{"compound": "Li3Sb(OH)6F2", "space_group": "C2/m, monoclinic", "method": "r²SCAN+rVV10", "volume [Å³/atom]": 7.9}
{"compound": "GdBi3O6", "space_group": "C2/c", "method": "r2SCAN", "volume [Å³/atom]": 18.1}
{"compound": "SrCdSiSe4", "space_group": "Ama2, orthorhombic", "method": "r2SCAN", "volume [Å³/atom]": 27.7}
{"compound": "B4As4S7", "space_group": "P-1, triclinic", "method": "r²SCAN+rVV10", "volume [Å³/atom]": 20.1}
{"compound": "W6GaSi", "space_group": "Pmma, orthorhombic", "method": "r2SCAN", "volume [Å³/atom]": 15.2}
{"compound": "ramsdellite TiO2", "space_group": "Pnma", "method": "r²SCAN+U", "volume [Å³/atom]": 11.4, "experiment": "volume = 11.43 Å³/atom (diffraction)"}
{"compound": "TaGeAs", "space_group": "C2/m, monoclinic", "method": "r2SCAN", "volume [Å³/atom]": 18.3}
{"compound": "Mg4Ti15ReN20", "space_group": "P2/m, monoclinic", "method": "r2SCAN", "volume [Å³/atom]": 9.5}
{"compound": "YPd6Sn", "space_group": "Fm-3m, cubic", "method": "r2SCAN", "volume [Å³/atom]": 16.6}
{"compound": "RuSi15C16", "space_group": "P3m1", "method": "r²SCANh", "volume [Å³/atom]": 10.4}
{"compound": "Y7N3Te6", "space_group": "P-31m", "method": "r²SCAN+rVV10", "volume [Å³/atom]": 25.2}
{"compound": "CsDyMgSe3", "space_group": "Cmcm, orthorhombic", "method": "r²SCAN+rVV10", "volume [Å³/atom]": 30.8}
{"compound": "LiCu2B3S6", "space_group": "I-42d", "method": "r²SCAN+rVV10", "volume [Å³/atom]": 14.1}
{"compound": "Cu11ZnGa4", "space_group": "Pmm2", "method": "r2SCAN", "volume [Å³/atom]": 12.3}
{"compound": "Zr2Fe3Ni", "space_group": "P1, triclinic", "method": "r2SCAN", "volume [Å³/atom]": 14.7}
{"compound": "RuPt8", "space_group": "I4/mmm, tetragonal", "method": "r2SCAN", "volume [Å³/atom]": 15.3}
{"compound": "Re2Se3S", "space_group": "P-1, triclinic", "method": "HSE06", "volume [Å³/atom]": 22.9}
{"compound": "NiTe2", "space_group": "Pnnm, orthorhombic", "method": "r2SCAN", "volume [Å³/atom]": 22.8, "experiment": "NiTe2 (P-3m1): volume = 22.94 Å³/atom (diffraction)"}
{"compound": "La3AsN", "space_group": "Pnma, orthorhombic", "method": "r2SCAN", "volume [Å³/atom]": 25.3}
{"compound": "Co3NiCu8", "space_group": "P3m1, trigonal", "method": "r2SCAN", "volume [Å³/atom]": 11.2}
{"compound": "Hf3ZnC2Bi", "space_group": "C2/m, monoclinic", "method": "r2SCAN", "volume [Å³/atom]": 17.0}
{"compound": "Hf2V2Si3", "space_group": "P21/c, monoclinic", "method": "r2SCAN", "volume [Å³/atom]": 15.2}
{"compound": "Nb4TlS2", "space_group": "I4/mmm, tetragonal", "method": "r2SCAN", "volume [Å³/atom]": 19.7}
{"compound": "ZrTiN2S", "space_group": "P63mc, hexagonal", "method": "HSE06", "volume [Å³/atom]": 13.2}